DFT results

MoB2 (molybdenum diboride) in P6_3/mmc by DFT (PBEsol) → density of states within about 0.2 eV of the Fermi energy 0.205 states/eV per atom
BaFe2TiO6 in R3 by PET-OMat-S (machine-learned potential) → lowest zone-center optical phonon frequency (negative if imaginary) 115.9 cm^-1
h-gallium telluride by PBE+D4 → average volume per atom 29.5 Å³/atom [expt.: GaTe (C2/m): volume 29.94 Å³/atom (diffraction)]
Nb3CN2 in Immm by DFT (PBEsol) (remark: doubtful: it includes the strain energy of another functional's geometry) → energy relative to the ordered Pmmn structure -13.03 meV/atom
CaPbZr2O6 in P4mm by SevenNet-l3i5 (machine-learned potential) → E_form -2.78 eV atom⁻¹
Au2SO4 (gold(I) sulfate) in Fddd by PBE+D3 → theoretical direct band gap 1.210 eV
ordered In0.5Ga1.5O3 in R3, +1.5% uniaxial strain along [0001] by DFT (PBEsol) → average Poisson strain -0.347 %
In3GaAl3P7 in R3m by SCAN → theoretical Eg 1.29 eV
Heusler MnPd2Al by PET-OMat-S (machine-learned potential) (remark: without LO-TO splitting) → highest Γ-point phonon frequency 242 cm^-1
ZnCNi3 in Pm-3m by DFT (PBE) → density of states within about 0.2 eV of the Fermi energy 0.843 states/eV per atom
Pd5CaSe in P4/mmm by DFT (PBEsol) → crystallographic density Dx 9.312 g/cm3, mean nearest-neighbor separation 2.608 Å, cell parameter a 4.049 Å, lattice constant c 7.084 Å, mean Ca-site bond distance (CN = 12) 2.881 Å
ordered Hg0.5Zn0.5Se in P3m1, +1.6% biaxial strain in the (0001) plane, other dimensions held by SevenNet-0 (machine-learned potential) → strain energy Es 4.408 meV/atom, average in-plane stress (σxx + σyy)/2 (tensile > 0) 1.575 GPa